We ran PET-OMAD-S (machine-learned potential) on In2Ga2PSb3 [P3m1] (+0.8% uniaxial strain along [0001]) and found that its V/N is 29.4 Å³ per atom.

We ran DFT-HSE06 on TaB [Cmcm] (+1.5% uniaxial strain along [001], other dimensions held) and found that its DOS within ~0.2 eV of E_F is 0.188 states/eV per atom, its Fermi-surface average of v_F is 7.230 10⁵ m/s, its elastic strain energy is 4.457 meV per atom and its σ (uniaxial, tension positive) is 8.450 GPa.

When Ag2HgGeS2Te2 [C2, #5] is calculated with DFT-r2SCAN, the theoretical band gap E_g is 0.30 eV.

We ran DFT-PBEsol on InGa2B2Bi5 [R3m, #160] (remark: without LO-TO splitting) and found that its highest Γ-point phonon frequency is 455 cm⁻¹.

We ran MACE-MPA-0 (machine-learned potential) on AlB2-type zirconium boride (under biaxial strain of +1% in the (10-10) plane) and found that its elastic strain energy is 3.867 meV per atom and its average of the two in-plane principal stresses (tension taken as positive) is 5.906 GPa.

We ran DFT-PBEsol on AlNbO4 [Cmmm] (+2% biaxial strain in the (100) plane) and found that its theoretical direct band gap is 1.565 eV.

When Cu2CdGeS4 (Pmn21) is measured, the volume is 19.85 Å³/atom (diffraction). We ran DFT-r2SCAN on stannite copper cadmium germanium sulfide and found that its V/N is 19.8 Å³ per atom.

When Ti2HgI4 [C2/m, #12] is calculated with DFT-PBEsol, the bulk modulus K is 14 GPa.

We ran DD-PBE0 on Sr2CaMgO4 [I-4m2, #119] and found that its theoretical band gap E_g is 6.15 eV.

We ran M05 on Zn3Se2Te [Pmm2, #25] and found that its theoretical direct band gap is 2.909 eV.

We ran DFT-r2SCAN on V8SiGe3 [P422, #89] and found that its softest optical mode frequency at q = 0 (negative if unstable) is 83.14 cm⁻¹.

When Ga2NAs [P-4m2, #115] (shear strain of +4.5% between the [110] and [001] directions) is calculated with DFT-PBEsol (remark: without LO-TO splitting), the highest Γ-point phonon frequency is 510 cm⁻¹.

When Rb2LiScF6 [Fm-3m, #225] is calculated with DFT (LDA), the one-third of the trace of the high-frequency dielectric tensor is 2.355, the n_avg (long-wavelength limit, mean over directions) is 1.535 and the n_e − n_o is 0.000.

We ran DFT-r2SCAN on CdIn2SnO6 [R-3] (remark: doubtful) and found that its κ_ph ∥ c at 300 K is 5.762 W/mK.

We ran DFT-PBEsol on wurtzite boron monophosphide (under biaxial strain of +0.5% in the (10-10) plane) and found that its elastic strain energy is 0.792 meV per atom and its average of the two in-plane principal stresses (tension taken as positive) is 2.237 GPa.

When MgCdRh2Ge [Cm] is calculated with PET-OMat-S (machine-learned potential), the V/N is 17.8 Å³ per atom.